According to PBE, a neutral N vacancy (site 8 of 8) in In2GaAl5N8 in P3m1 (48-atom cell) (remark: doubtful: the moment doesn't fit the electron count, so bands are partly filled on this k-mesh) has a net spin moment of the cell of 0.520 μB and a largest spin moment on one atom of 0.025 μB. According to GFN1-xTB (tight binding), a substitutional Sn impurity at the Ge site (Sn_{Ge}) (site 4 of 8) in Ge₄Si₃ in Cm (1 out of 24) has a calculated widest gap near the Fermi level of 0.251 eV and a calculated gap between filled and empty levels of 0.251 eV. At the rSCAN level, SnGeSi₂O₈ in P1 shows an electron effective mass of 0.65 m_e. According to EAM (force field), Co₂FeTi in Fm3̄m has a volume of 12.6 Å³/atom. When MnAlGe (P4/nmm) is measured, the ordered moment is 1.7 μB (Cu2Sb type, for Mn, M(I) site). According to WC, Cu2Sb-type MnAlGe in P4/nmm has a density of states within about 0.4 eV of the Fermi level of 0.492 states/eV per atom, a spin polarisation near the Fermi level of -38.30 % and a largest spin moment on one atom of 1.743 μB. According to mBJ, BiNaSO in I4₁md has a calculated band gap of 1.08 eV. Experiment gives Fe (Fm-3m) a volume of 11.89 Å³/atom (diffraction). At the EAM (force field) level, fcc iron in Fm3̄m shows a volume of 11.9 Å³/atom. At the HSE06@PBE level, a 2D sheet of Ga₆TeSe₅ in Cm (layer count 1) (remark: doubtful) shows an ionization potential of 5.97 eV. According to PBE, a (110) surface slab of PtMnSb (~11 Å thick, outermost Mn replaced by Cu) has a calculated band gap of 0.00 eV. According to PET-OMAD-S (machine-learned potential), Sn3CSi12 in I-4m2 has a formation energy of 0.23 eV/atom. At the r2SCAN level, TaTiC₂ in P4/mmm shows a formation energy of -0.96 eV/atom. At the PBEsol level, a neutral missing O atom (V_{O}) (4-fold site) in strontium gallium tantalate in I4/m (30 atoms/cell) shows a mean outward shift of the defect site's first shell of neighbours of -0.241 Å and a largest shift of a host atom of 0.513 Å. According to LDA, the (010) facet of WTaO₄ in Cmmm (thickness t = 7.1 Å) (remark: doubtful: it includes the strain energy of another functional's geometry) has a surface energy of 1.63 J/m2. At the PBE level, GaNO₄ in I4̄ shows a calculated smallest direct gap of 5.085 eV. According to PBE, a neutral missing In atom (V_{In}) (11-fold site) in BiIn₂ in P6₃/mmc (36 atoms/cell) has a density of states within about 0.4 eV of the Fermi level of 0.438 states/eV per atom. At the PET-OMAD-S+D3(BJ) (machine-learned potential) level, Pb2SnSiCl12 in C2 shows a formation energy of -1.14 eV/atom.